Computed values

[LDA] orthorhombic ordered W0.25Mo0.75C (space group Pmm2, orthorhombic), (001) plane strained biaxially by +0.8%: density of electronic states g(E) within roughly 0.2 eV on either side of the Fermi level = 0.208 states/eV per atom
[GGA-PBE] FeBC (space group P63mc): density of electronic states g(E) within roughly 0.2 eV on either side of the Fermi level = 0.407 states/eV per atom, spin polarization near E_F = -25.82 %, maximum local spin moment = 2.552 Bohr magnetons
[LDA] trigonal TaNb2C3 (space group P-3m1, trigonal): density of electronic states g(E) within roughly 0.2 eV on either side of the Fermi level = 0.320 states/eV per atom
[r²SCAN] orthorhombic NbTi3Si2Ge2 (space group Pmmm, orthorhombic), uniaxially strained by +2% along [001], zero transverse strain: density of electronic states g(E) within roughly 0.2 eV on either side of the Fermi level = 0.560 states/eV per atom, strain energy = 4.632 meV atom⁻¹, uniaxial stress σ (positive in tension) = 4.701 GPa
[GGA-PBE] tetragonal AgCuIn (space group I4mm, tetragonal), ε_[001] = -0.5%, uniaxial: density of electronic states g(E) within roughly 0.2 eV on either side of the Fermi level = 0.254 states/eV per atom, avg. Fermi velocity v_F = 11.79 10⁵ m/s
[LDA] trigonal Au2CoAl (space group P3m1, trigonal), at a pressure of 2.5 GPa: density of electronic states g(E) within roughly 0.2 eV on either side of the Fermi level = 0.694 states/eV per atom, avg. Fermi velocity v_F = 3.704 10⁵ m/s, spin polarization near E_F = -25.50 %, maximum local spin moment = 0.866 Bohr magnetons
[AM05] orthorhombic HfSnS4 (space group Cmmm, orthorhombic) (remark: doubtful): density of electronic states g(E) within roughly 0.2 eV on either side of the Fermi level = 0.075 states/eV per atom
[revPBE] MoAl (space group R-3m), on the lattice of TiAl: density of electronic states g(E) within roughly 0.2 eV on either side of the Fermi level = 0.702 states/eV per atom, avg. Fermi velocity v_F = 5.307 10⁵ m/s
[r²SCAN] tetragonal TiNbO4 (space group P-4m2, tetragonal), at a pressure of 3 GPa: density of electronic states g(E) within roughly 0.2 eV on either side of the Fermi level = 0.569 states/eV per atom, spin polarization near E_F = 97.24 %, maximum local spin moment = 0.422 Bohr magnetons
[AM05] hexagonal CrN (space group P-6m2, hexagonal), (11-20) plane strained biaxially by -1.2%: density of electronic states g(E) within roughly 0.2 eV on either side of the Fermi level = 0.658 states/eV per atom, avg. Fermi velocity v_F = 3.487 10⁵ m/s, strain energy = 7.153 meV atom⁻¹, mean in-plane stress σ_∥ (positive = tensile) = -12.19 GPa
[vdW-DF-C09] trigonal VS2 (space group P-3m1, trigonal): density of electronic states g(E) within roughly 0.2 eV on either side of the Fermi level = 0.699 states/eV per atom, avg. Fermi velocity v_F = 3.345 10⁵ m/s
[optB88-vdW] tetragonal BaCr2As2 (space group I4/mmm, tetragonal): density of electronic states g(E) within roughly 0.2 eV on either side of the Fermi level = 0.730 states/eV per atom, maximum local spin moment = 2.576 Bohr magnetons; vs measured: ordered moment = 1.88 μB (ThCr2Si2 type tetragonal, for Cr, 2 K, powder neutron diffraction)
[GGA-PBE] monoclinic TiPdSi2 (space group P2_1/m, monoclinic), (100) plane strained biaxially by +0.8%: density of electronic states g(E) within roughly 0.2 eV on either side of the Fermi level = 0.351 states/eV per atom, strain energy = 0.944 meV atom⁻¹, mean in-plane stress σ_∥ (positive = tensile) = 1.334 GPa
[WC] L10 FePt (space group P4/mmm, tetragonal), at a pressure of 5 GPa: density of electronic states g(E) within roughly 0.2 eV on either side of the Fermi level = 0.656 states/eV per atom, avg. Fermi velocity v_F = 5.133 10⁵ m/s, spin polarization near E_F = -39.19 %, maximum local spin moment = 2.967 Bohr magnetons; vs measured: FePt (P4/mmm): ordered moment = 2.8 μB (for Fe, by neutron diffraction, on a bulk sample)
[GGA-PBEsol] trigonal CrTiHfN3 (space group P3m1, trigonal), (0001) biaxial strain, ε_∥ = +2%, ε_⊥ = 0: density of electronic states g(E) within roughly 0.2 eV on either side of the Fermi level = 0.438 states/eV per atom, spin polarization near E_F = 11.77 %, maximum local spin moment = 2.504 Bohr magnetons
[GGA-PBE] orthorhombic Ta2Mo3Co3 (space group Amm2, orthorhombic), at a pressure of 9 GPa: density of electronic states g(E) within roughly 0.2 eV on either side of the Fermi level = 1.210 states/eV per atom